Simulation summary

compound; symmetry; system; theory; bulk elastic modulus [GPa]; measured
CrTiCN; Cm, monoclinic; -; MACE-MPA-0 (machine-learned potential); 229; -
CoIr3Si4; Pm; -; MACE-MPA-0 (machine-learned potential); 188; -
CoPtPdNi; Pmmm, orthorhombic; -; PET-OMat-S (machine-learned potential); 176; -
WNb; Cmmm, orthorhombic; in the WMo lattice; r²SCAN; 326; -
trigonal tellurium; P3₁21, trigonal; -; LDA; 40; bulk modulus 19 GPa
InAl2As2Sb; Imm2; -; MACE-MPA-0+D3(BJ) (machine-learned potential); 66; -
ordered NbAs₀.₅P₀.₅; Imm2, orthorhombic; -; PET-OMAD-S (machine-learned potential); 167; -
Sb₅Al₃P₄As₄; P1, triclinic; -; PBEsol; 22; -